Computed values

crystal; space group; case; expt.; theory; remark; result
IrCo3GeSi3; R3, no. 146; -; -; GGA-PBE; -; volume 12.0 Å³ per atom
fcc Be; -; -; Be (P63/mmc): volume 8.11 Å³/atom (diffraction); PET-OMAD-S (machine-learned potential); -; volume 7.9 Å³ per atom
Sc3InN4; C2/m, no. 12; C2/m configuration, 46% heteroatomic pairs; -; r²SCAN; -; volume 11.8 Å³ per atom
TaPtTe4; P2/m, no. 10; -; -; r²SCAN; doubtful: it includes the strain energy of another functional's geometry; formation energy -0.29 eV per atom
KNbSe3; R3m, no. 160; -; -; GGA-PBE; -; lowest optical phonon at the zone centre (negative if imaginary) 41.42 cm⁻¹
YCo4Ni; P-6m2, no. 187; sheared by +4.5% between the [11-20] and [0001] axes; -; SevenNet-0 (machine-learned potential); -; "energy relative to the unstrained cell 4.812 meV/atom; shear stress 2.459 GPa"
CoAl2O4; Fd-3m, no. 227; -; -; GGA-PBEsol; -; volume 9.4 Å³ per atom
Hf2GeSiO8; Cmmm; -; -; MACE-MPA-0 (machine-learned potential); -; volume 10.7 Å³ per atom
alpha-Sr3P2O8; R-3m; -0.8% biaxial strain in the (0001) plane; -; DFT-LDA; -; strain normal to the (0001) plane 0.469 %
CdMnS2; R3m, no. 160; -; -; DFT-LDA; not the ground state; net magnetic moment 1.25 μB per atom
Ga5P2As2Sb; R3m, no. 160; ε_biax = -0.8% in the (10-10) plane; -; GFN1-xTB (tight binding); -; volume 24.1 Å³ per atom
Nb3WO8; Cmmm; -; -; SCAN; -; density of states within about 0.4 eV of the Fermi level 0.403 states/eV per atom